Simulation summary

MnI₄ (P1̄, no. 2) was studied in BEEF-vdW, where its largest on-site spin moment equals 3.230 Bohr magnetons.
Within SCAN, a 2D slab of MgSb₂F₈ (C2/m, no. 12) (2 layers) is found to have a calculated band gap Eg of 5.45 eV.
Within r²SCAN, the (112̄0) surface of RbFeO₆I (P312, no. 149) (10.1 Å film) (remark: doubtful) is found to have a surface energy of 0.74 J/m2.
Within SevenNet-l3i5 (machine-learned potential), MgHfO3 (R-3) is found to have a Voigt–Reuss–Hill shear modulus of 68.62 GPa, a Young's modulus E in the Hill approximation of 177.5 GPa, an elastic constant C11 of 273.3 GPa, an elastic constant C12 of 126.3 GPa, an elastic constant C13 of 76.79 GPa and an elastic constant C33 of 207.3 GPa.
A B_Si center (site 1 of 2) in MoSi₇C₈ (I4̄m2, no. 119) (1 in 14) was studied in PBEsol+DMFT, where its largest lasting magnetic moment of any d shell in the paramagnetic regime equals 0.928 Bohr magnetons and its largest equal-time local magnetic moment of any d shell equals 1.919 Bohr magnetons.
Within HSE06, the (110) surface of Rh₃Cu₇ (C2/m, no. 12) (7.0 Å film) is found to have a vacuum work function of 4.63 eV.
Within SCAN, the (001) surface of ordered Ge₀.₂₅Si₀.₇₅ (Pmmn, no. 59) (21.9 Å film, hydrogen-capped) is found to have an ionization potential (IP) of 4.87 eV.
Within r²SCAN, a neutral Zn vacancy in TaPd6Zn (P4/mmm) (32-atom cell) is found to have a mean radial shift ⟨Δr⟩ of the defect's first neighbours (negative if inward) of 0.010 Å and a maximum change in position of a host atom of 0.066 Å.
Within PBEsol, the (311) surface of L12 Pt₃Ag (3.6 Å film) (remark: doubtful) is found to have a DOS within ~0.2 eV of EF of 1.330 states/eV per atom.
The (100) surface of EuRhSi₃ (I4mm, no. 107) (4.2 Å film) was studied in r²SCAN, where its calculated band gap Eg equals 0.00 eV.
Within HSE06, the (100) surface of ZrNb₂VN₄ (Imm2, no. 44) (7.4 Å film) (remark: doubtful: it includes the strain energy of another functional's geometry) is found to have a surface energy of 2.64 J/m2.
Within PBEsol, the (112̄0) surface of LaNiGe (P6₃/mmc, no. 194) (6.2 Å film) is found to have a vacuum work function of 3.55 eV.
Ba₅Ga (P4/mmm, no. 123) was studied in PET-MAD-S 1.6 (machine-learned potential), where its Voigt–Reuss–Hill shear modulus equals 7.60 GPa, its Young's modulus E in the Hill approximation equals 18.48 GPa, its elastic constant C11 equals 28.98 GPa, its elastic constant C12 equals -0.67 GPa, its elastic constant C13 equals 6.57 GPa and its elastic constant C33 equals 15.60 GPa.
A Br_S center (site 1 of 3) in HfSnS₃Se (Imm2, no. 44) (1 in 12) was studied in LDA (remark: doubtful: it includes the strain energy of another functional's geometry), where its energy of substitution equals -0.99 eV.
Within r²SCAN, FeSi₂ (P4₂/mnm, no. 136) is found to have a volume of 14.5 Å^3/atom. As measured, FeSi2 (P4/mmm) has a volume of 12.47 Å³/atom (diffraction).
The (100) surface of SrCuNiP₂ (I4̄m2, no. 119) (12.0 Å film) was studied in HSE06, where its calculated band gap Eg equals 0.00 eV.
Within rMGGAC, the (010) surface of GaAl2P3 (Cmc21) (10.0 Å film) (remark: doubtful: the run may have ended in a false, metastable or unconverged electronic or spin state) is found to have an E_vac − E_CBM of 3.56 eV.
GaAl₂Te₃ (C2/m, no. 12) was studied in PBEsol+D3(BJ), where its calculated band gap Eg equals 1.03 eV.
Within PET-OMAD-S (machine-learned potential), a Zrᵢ⁰ center in Zr₄GaSi (I422, no. 97) (24-atom cell, from the pure elements) (remark: doubtful) is found to have a defect formation energy of 4.74 eV.
CsC2N5 (C2/c) was studied in PBEsol, where its formation energy per atom equals 0.01 eV per atom.
Within LDA, the (100) surface of V₃Co₇ (C2/m, no. 12) (6.2 Å film) (remark: doubtful: it includes the strain energy of another functional's geometry) is found to have a surface energy of 3.53 J/m2.
Within PBEsol, Zr substituting for Sc in Sc2HfIn (P4/mmm) (1 in 16) is found to have a lattice parameter a of 3.237 Å, a lattice parameter c of 8.388 Å, a doped-site bond distance d_avg, averaged over the 12 nearest neighbours of 3.143 Å and a relative variation of the volume per atom of -0.030 %.
A neutral Ni vacancy (site 3 of 3) in Mg2GdNi9 (R-3m) (36-atom cell, from the pure elements) was studied in r²SCAN (remark: doubtful: it includes the strain energy of another functional's geometry), where its defect formation energy equals 1.54 eV.
A V_C⁰ center (site 4 of 4) in GeSi₃C₃Sn (C2, no. 5) (32-atom cell) was studied in HSEsol, where its calculated maximum gap around the Fermi energy equals 0.436 eV and its calculated energy gap between occupied and unoccupied states equals 0.436 eV.